Computed values

With DFT (PBE), we obtain for Si₄Ge₂CSn (space group P3m1, No. 156) an average volume per atom of 20.4 Å3/atom.

With PET-MAD-S 1.6 (machine-learned potential), we obtain for Al₆P₂As₃Sb (space group Cm, No. 8) an average volume per atom of 23.1 Å3/atom.

With DFT (PBE), we obtain for Cd8SSeTe6 (space group Pmm2) an average volume per atom of 34.1 Å3/atom.

With DFT (PBEsol), we obtain for GeSi₅ (space group C2/m, No. 12) an average volume per atom of 20.5 Å3/atom.

When Zr2Fe (I4/mcm) is measured, the volume is 19.01 Å³/atom (diffraction). Calculations on CuAl2-type Zr₂Fe with PET-OMat-S (machine-learned potential) yield an average volume per atom of 18.7 Å3/atom.

In experiments on TiGe2 (Fddd), the volume is 15.97 Å³/atom (diffraction). Calculations on TiSi2-type TiGe₂ with DFT (PBE) yield an average volume per atom of 16.3 Å3/atom.

Calculations on ZrTaIr2Si2 (space group Pmn21) with DFT (PBE) yield an average volume per atom of 15.5 Å3/atom.

Calculations on LiAg2 (space group P-3m1) with RPBE yield an average volume per atom of 17.8 Å3/atom.

Calculations on Sn₂PtS₄Se₂ (space group C2/m, No. 12) with r²SCAN+D3(BJ) yield an average volume per atom of 22.8 Å3/atom.

Calculations on MnFe₂ (space group P-3m1, No. 164) with DFT (PBEsol) yield an average volume per atom of 10.7 Å3/atom.

With DFT (PBE), we obtain for NaCu₄O₄ (space group P-3m1, No. 164) an average volume per atom of 13.1 Å3/atom.

With SevenNet-l3i5 (machine-learned potential), we obtain for YAlF₆ (space group P4/mmm, No. 123) an average volume per atom of 16.6 Å3/atom.

Calculations on Mn₃Fe₄ (space group R-3m, No. 166) with PET-OMat-S (machine-learned potential) yield an average volume per atom of 11.2 Å3/atom.

With EAM (force field), we obtain for CoNiAg₂Cu₄ (space group Pm, No. 6) an average volume per atom of 13.3 Å3/atom.

Calculations on TiBrCl (space group P4/nmm) with DFT-LDA yield an average volume per atom of 20.2 Å3/atom.

With rigid-ion Morse (force field), we obtain for LiNbO3-type ZnGeO₃ (space group R3c, No. 161) an average volume per atom of 9.4 Å3/atom.

Calculations on Si₅C₃Ge₂ (space group Cm, No. 8) with DFT-LDA yield an average volume per atom of 13.4 Å3/atom.

With BLYP, we obtain for Hf₂ZrTiO₈ (space group I-4, No. 82) an average volume per atom of 11.6 Å3/atom.

As measured, Sc2O3 (Ia-3) has a volume of 11.89 Å³/atom (296 K, diffraction). Calculations on Sc₂O₃ (space group R3m, No. 160) with rigid-ion Morse (force field) yield an average volume per atom of 12.7 Å3/atom.

Calculations on Cd2HgZnTe4 (space group C2) with PBEsol+D3(BJ) yield an average volume per atom of 31.1 Å3/atom.

Calculations on MgLiSn (space group F-43m, No. 216) with PET-MAD-S 1.6 (machine-learned potential) yield an average volume per atom of 22.0 Å3/atom.

Experimentally, In2S3 (R-3c) has a volume of 21.83 Å³/atom (diffraction). Calculations on In₂S₃ (space group R-3c, No. 167) with DFT-LDA yield an average volume per atom of 21.3 Å3/atom.

With revPBE, we obtain for ScGaIn₂O₆ (space group R3, No. 146) an average volume per atom of 12.2 Å3/atom.

Calculations on MgZnSnO₄ (space group Imma, No. 74) with AM05 yield an average volume per atom of 11.6 Å3/atom.